Simulation summary

When a Sn dopant on a S site in cooperite (PtS) (substituted fraction x = 1/16) is calculated with HSE06 hybrid DFT, the theoretical widest DOS gap near the Fermi level E_F is 0.478 eV, the theoretical energy gap between occupied and unoccupied states is 0.451 eV, the net spin magnetization integrated over the cell is 2 μ_B and the largest local magnetic moment (spin contribution) is 0.309 μ_B. In experiments on undoped PtS (P42/mmc), the optical gap is 1.4 eV (at an unstated temperature, by diffuse reflectance).